Calculations on rhombohedral CuZn32Te32 (space group R3m, #160) with HSE06 yield a computed bandgap of 0.00 eV.

Calculations on TlGaSiSe4 (space group I222) with HSE06 yield a computed bandgap of 2.89 eV.

With r²SCAN+rVV10, we obtain for orthorhombic NaBi3O8 (space group Cmmm, #65) a computed bandgap of 0.00 eV.

Calculations on tetragonal HfGe7Se16 (space group P-4, #81) with r²SCAN+rVV10 yield a computed bandgap of 1.46 eV.

Calculations on orthorhombic SrTa2O6 (space group Pbcn, #60) with HSE06 yield a computed bandgap of 6.02 eV. As measured, SrTa2O6 (Pnma) has a band gap of 4.4 eV (powder, diffuse-reflection absorption spectroscopy).

With HSE06, we obtain for CdSiP2 chalcopyrite a computed bandgap of 1.98 eV. Experimentally, it has a band gap of 2.2 eV.

Calculations on tetragonal MgCdGe2As4 (space group I-4, #82) with HSE06 yield a computed bandgap of 1.12 eV.

Calculations on tetragonal NaCuIn2S4 (space group I-42m, #121) with PBEsol yield a computed bandgap of 0.44 eV.

With HSEsol, we obtain for spinel CdAl2S4 (space group Fd-3m) a computed bandgap of 3.46 eV. In experiments on CdAl2S4 (tetragonal, I-4), the band gap is 4.2 eV (approximate).

With r²SCANh, we obtain for rhombohedral Hf3Hg2N2 (space group R-3m, #166) a computed bandgap of 0.00 eV.

Calculations on cubic Th3Co3Sn4 (space group I-43d, #220) with r²SCAN yield a computed bandgap of 0.00 eV.

Calculations on CsBa2La4Al3Ti2Ta2O22 (space group P21/c) with r²SCAN yield a computed bandgap of 2.49 eV.

With HSE06, we obtain for monoclinic AsSe2 (space group C2, #5) a computed bandgap of 1.75 eV.

With r²SCAN+U, we obtain for Ba3PtV4(PO4)8 (space group P1) a computed bandgap of 1.03 eV.

Calculations on hexagonal Hf4WC5 (space group P63/mmc, #194) with r²SCAN yield a computed bandgap of 0.00 eV.

With PBEsol, we obtain for Hf2Ta2C3 (space group C2/m) a computed bandgap of 0.00 eV.